* AlAs, -1% biaxial strain in the (001) plane: DFT (PBEsol) (remark: without LO-TO splitting) highest optical phonon frequency at Γ 358 cm-1 [observed: unstrained AlAs (zinc blende, F-43m): highest zone-centre phonon = 363 cm⁻¹ (Raman)]
* ZrTiVN3 (space group P-3m1), P-3m1 order with 0% unlike pairs: rSCAN calculated E_gap 0.00 eV
* Cr2SbTe (space group P-6m2): SevenNet-0 (machine-learned potential) mean atomic volume 21.6 Å³ per atom
* ordered Hf0.9Zr0.1 (space group P-6m2): PW91 (remark: doubtful: it includes the strain energy of another functional's geometry) ΔEf 0.01 eV/atom